DFT results

| Crystal | Symmetry | Case | Method | Remark | Result | lab value |
|---|---|---|---|---|---|---|
| tetragonal CsRbHgTe | P4_222 | - | HSE06 | - | heat of formation -0.84 eV/atom | - |
| tetragonal Ti2Sn | I4/mmm | (001) surface plane, film 9.0 angstroms in thickness | vdW-DF2 | - | DOS within ~0.2 eV of E_F 2.244 states/eV per atom | - |
| orthorhombic TiIr2Al8 | Immm | Ir-site Au (Au_Ir), 1 out of 6 | HSE06 | - | ΔE_sub 1.69 eV | - |
| monoclinic PbSnSTe | P2_1/m | (010) surface plane, film 4.3 angstroms in thickness | HSE06 | - | ionisation energy 5.08 eV | - |
| MnBi2Se4 | I41/amd | neutral H interstitial, 28-atom cell, from the pure elements | PET-OMat-S (machine-learned potential) | - | formation energy 0.77 eV | - |
| rhombohedral ordered PbHf0.5Zr0.5O3 | R-3 | - | r²SCAN | - | optical absorption threshold at 10 per micron 3.688 eV; reflectance at 589 nm 18.88 %; refractive index at a wavelength of 589 nm 2.537; optical constant k at λ = 589 nm 0.000; refractive index at a wavelength of 193 nm 2.513; optical constant k at λ = 193 nm 1.827 | - |
| monoclinic RhCuSe4 | P2/m | - | PET-OMat-S (machine-learned potential) | - | compression modulus 46 GPa | - |
| tetragonal MnPd5Bi | P4/mmm | neutral Mn vacancy (V_Mn), 28-site supercell, all Δμ = 0 relative to the elemental phases | PBEsol | - | formation energy 2.29 eV | - |
| YZnAsO | R-3m | (11-20) surface, 9.8 Å film | HSE06 | - | calculated minimum vertical band gap 1.687 eV | bulk YZnAsO (P4/nmm): band gap 1.9 eV (optical) |
| monoclinic Pb6SnSSe6 | Cm | neutral Se vacancy (V_Se) (site 2 of 6), 42-site supercell, all Δμ = 0 relative to the elemental phases | HSE06 | doubtful: it includes the strain energy of another functional's geometry | formation energy 2.42 eV | - |
| MoB | C2/c | Pt substituting for Mo, 1 in 14 | r²SCAN | - | DOS within ~0.4 eV of E_F 0.416 states/eV per atom | - |
| orthorhombic ordered AgCl0.5Br0.5 | Fmm2 | (010) surface plane, film 17.7 angstroms in thickness | HSE06 | - | calculated energy gap 2.99 eV | - |
| Ti4MnCu | P4/mmm | Hf substituting for Ti (13-fold site), 1 in 16 | PBEsol | - | DOS within ~0.4 eV of E_F 1.308 states/eV per atom | - |
| Fe3PtPdNi3 | P4mm | Cu substituting for Pd, 1 in 4 | HSE06 | - | maximum atom-resolved spin moment 3.436 μ_B | - |
| Mo2C | P-31m | (10-10) surface, 18.0 Å film | HSE06 | - | DOS within ~0.2 eV of E_F 0.550 states/eV per atom | - |
| rhombohedral LaZnSbS | R-3m | La-site Ca (Ca_La), 1 out of 8 | HSE06 | doubtful: it includes the strain energy of another functional's geometry | ΔE_sub 1.61 eV | - |
| monoclinic InGa2P2Sb | Cm | (010) surface plane, film 8.2 angstroms in thickness | HSE06 | - | avg. NN distance r_NN 2.426 Å; vertical distance between the film's topmost and bottommost nuclei 7.056 Å; minimum distance between any two atoms 2.324 Å | - |
| tetragonal LiMnSb | P4/nmm | neutral H interstitial (H_i), supercell of 24 atoms | r²SCAN | - | total magnetization of the cell 1 μ_B; maximum atom-resolved spin moment 4.353 μ_B | - |
| AlIn4As2Sb3 | Cm | - | evGW0@r2SCAN | - | calculated energy gap 0.55 eV | - |
| monoclinic ordered CdS0.625Te0.375 | Cm | S-site N (N_S) (site 5 of 5), 1 out of 10 | r²SCAN | - | length of lattice vector a 28.65 Å; b-axis lattice constant 4.225 Å; lattice constant c 7.411 Å; mean dopant–neighbour distance over the 4 closest atoms 2.191 Å; atomic volume change ΔΩ/Ω_0 -3.043 % | - |
| LiLuTe2 | P-3m1 | neutral H interstitial, 36-atom cell | HSE06 | - | calculated largest eigenvalue gap in the neighborhood of the Fermi level 1.851 eV; calculated ε(lowest unoccupied) − ε(highest occupied) 0.000 eV | - |
| A15 Nb3Pt | Pm-3n | - | PBEsol | - | heat of formation -0.43 eV/atom | - |
| monoclinic ordered PbS0.25Se0.25Te0.5 | P2/m | neutral Se-on-S antisite (Se_S), 32-site supercell, all Δμ = 0 relative to the elemental phases | HSE06 | doubtful: it includes the strain energy of another functional's geometry | formation energy -0.21 eV | - |
| tetragonal Rb2TeBr4I2 | I4/m | neutral I vacancy (V_I), 36-site supercell, all Δμ = 0 relative to the elemental phases | r²SCAN | - | formation energy 1.32 eV | - |